First-principles data

WMoSe4 (P-6m2), +0.8% biaxial strain in the (0001) plane | rev-vdW-DF2 | out-of-plane strain normal to (0001) -0.379 %
monoclinic Au1 Bi1 Co2 O4 (C2/m), -2% (001) biaxial strain | PET-OMat-S (machine-learned potential) | energy difference ΔE with respect to the unstrained lattice 10.15 meV per atom | average in-plane stress (tensile positive) -6.693 GPa
PbCdSTe (P4/mmm) | PET-OMat-S (machine-learned potential) | cell volume per atom 28.8 Å^3/atom
cubic perovskite yttrium orthoaluminate | MACE-MPA-0+D3(BJ) (machine-learned potential) | arithmetic mean of the Voigt and Reuss shear moduli 137.8 GPa | Young's modulus (Voigt–Reuss–Hill average) 337.0 GPa | elastic modulus C11 376.7 GPa | elastic modulus C12 115.4 GPa | elastic modulus C44 142.8 GPa
Sc3BiO6 (R3), R3 order with 50% unlike pairs | DFT-PBEsol | cell volume per atom 12.5 Å^3/atom
hexagonal Co1 Sb6 Te2 (P-62m), pressure: 4 GPa | DFT-PBE (remark: doubtful) | DOS at E_F 0.630 states/eV per atom
orthorhombic Co1 Fe3 (Imm2) | WC (remark: doubtful) | density of states within about 0.2 eV of the Fermi energy 1.398 states/eV per atom | mean magnitude of the group velocity on the Fermi surface 2.732 10⁵ m/s
tetragonal Mo1 O6 Re1 (P4/mmm), +2% (001) biaxial strain | DFT-PBEsol | out-of-plane strain normal to (001) -0.309 %
monoclinic Cd2 S3 Te3 Zn4 (Cm), +1% (001) biaxial strain | r2SCAN+D3(BJ)-ATM (remark: doubtful) | hole conductivity effective mass (directional harmonic mean) 0.294 m0
monoclinic B4 In3 N7 (Cm), pressure: 2 GPa | r2SCANh | computed bandgap energy 2.99 eV
tetragonal O6 Pb2 Ru1 Sn1 (P4/mmm) | MACE-MPA-0 (machine-learned potential) | softest optical mode frequency at q = 0 (negative if unstable) -88.23 1/cm
MgBa2TeO6 (Fm-3m) | SevenNet-l3i5 (machine-learned potential) (remark: without LO-TO splitting) | highest optical phonon frequency at Γ 682 1/cm; vs experiment: highest zone-centre phonon = 724 cm⁻¹ (powder, Raman)
orthorhombic Co4 Hf1 Si4 Zr1 (Cmmm), +1.5% (001) biaxial strain | DFT-PBEsol | distance from Co to its farthest first-shell neighbor 2.233 Å | out-of-plane strain normal to (001) -0.836 %
tetragonal Ba4 Co6 O16 W1 (I-4m2) | DFT-r2SCAN | highest spin magnetic moment among all atomic sites 2.800 Bohr magnetons
barium monoferrite (BaFe2S4), uniaxial strain ε = -2% along [100] | DFT-PBE | highest spin magnetic moment among all atomic sites 2.589 Bohr magnetons | energy difference ΔE with respect to the unstrained lattice 0.871 meV per atom | longitudinal stress in uniaxial tension (+) or compression (−) -0.576 GPa
WAsBr (P-6m2) | PBE+D3(BJ) | a 3.125 Å | unit-cell parameter c 13.59 Å | theoretical density 9.789 g/cm3 | average distance from each atom to its closest neighbor 2.628 Å